Computed values

With r²SCAN, we obtain for tetragonal Ge$_3$Nb$_5$ (under 10 GPa) an average volume per atom of 16.0 Å3/atom.
With HSE, we obtain for Nb$_{15}$Ti (space group Pm$\bar{3}$m, No. 221) ((110)-plane biaxial strain: +1.6%) an average volume per atom of 17.8 Å3/atom.
With GGA-PBEsol, we obtain for Cr$_2$HfN (space group Cmmm, No. 65) an average volume per atom of 12.0 Å3/atom.
With SevenNet-0 (machine-learned potential), we obtain for Sr2MgH6 (space group P-3m1) an average volume per atom of 12.2 Å3/atom.
Calculations on N$_2$NbTa (space group Imm2, No. 44) ((001)-plane biaxial strain: +1.6%) with PET-MAD-S 1.6 (machine-learned potential) yield an average volume per atom of 11.1 Å3/atom.
Calculations on ZrPd2In (space group P4/mmm) with HSE yield an average volume per atom of 18.4 Å3/atom.
With MS1, we obtain for CoFeGaV (space group F$\bar{4}$3m, No. 216) an average volume per atom of 11.5 Å3/atom.
With vdW-DF2, we obtain for C$_2$CoPu (space group Amm2, No. 38) ((001)-plane biaxial strain: +0.75%) an average volume per atom of 13.6 Å3/atom.
Calculations on HgSe (space group Pnma, No. 62) with r2SCAN+rVV10 yield an average volume per atom of 27.3 Å3/atom. Measurements on HgSe (F-43m) find a volume of 27.98 Å³/atom (diffraction).
Calculations on HfPd$_4$Sn$_3$ (space group R$\bar{3}$m, No. 166) with WC yield an average volume per atom of 18.2 Å3/atom.
With GGA-PBEsol, we obtain for PdTa$_4$ (space group I4/m, No. 87) an average volume per atom of 17.1 Å3/atom.
Calculations on HgPb$_4$STe$_4$ (space group I4mm, No. 107) with PET-OMat-S (machine-learned potential) yield an average volume per atom of 33.1 Å3/atom.
Calculations on AsGa$_3$In$_3$P$_5$ (space group P3m1, No. 156) with GGA-PBEsol yield an average volume per atom of 23.1 Å3/atom.
With GGA-PBEsol, we obtain for La2Ir3CuGa4 (space group P-4m2) (+2% biaxial strain in the (110) plane) an average volume per atom of 18.6 Å3/atom.
With SG4, we obtain for CuInNiSn$_2$ (space group P3m1, No. 156) an average volume per atom of 18.9 Å3/atom.
With PET-OMAD-S (machine-learned potential), we obtain for C$_6$N$_6$Na$_2$Pt (space group P$\bar{3}$1m, No. 162) an average volume per atom of 17.3 Å3/atom.
With GGA-PBEsol, we obtain for GaNbO$_4$ (space group C2/m, No. 12) an average volume per atom of 12.4 Å3/atom. In the lab, GaNbO4 (C2) shows a volume of 12.59 Å³/atom (diffraction).
Calculations on Sb$_4$Se$_7$Sn (space group P$\bar{3}$m1, No. 164) with r2SCAN+rVV10 yield an average volume per atom of 27.1 Å3/atom.
Calculations on YPd4Cu2Si (space group R-3m) (+1.5% biaxial strain in the (0001) plane) with PET-OMat-S (machine-learned potential) yield an average volume per atom of 15.7 Å3/atom.
Calculations on AlGa$_5$In$_2$P$_6$Sb$_2$ (space group Pm, No. 6) with PET-MAD-S 1.6 (machine-learned potential) yield an average volume per atom of 23.7 Å3/atom.
With EAM (force field), we obtain for PdPt4 (space group C2/m) (at 4 GPa) an average volume per atom of 14.7 Å3/atom.
With HSE, we obtain for CGeSiSn (space group I2$_1$2$_1$2$_1$, No. 24) (-1% uniaxial deformation along [010]) an average volume per atom of 17.7 Å3/atom.
Calculations on Co2Cu2Ni (space group P-1) with EAM (force field) yield an average volume per atom of 11.3 Å3/atom.
With BEEF-vdW, we obtain for AgAuIn$_6$Ni$_4$ (space group P2/m, No. 10) an average volume per atom of 20.1 Å3/atom.